Formula	Space group	System	Functional	Mean atomic volume [Å³/atom]	lab value
Ba2LaO6Ru	R-3	ε_[0001] = +2%, uniaxial	HSE06 hybrid DFT	15.6	unstrained Ba2LaO6Ru (P-1): volume 15.59 Å³/atom (diffraction)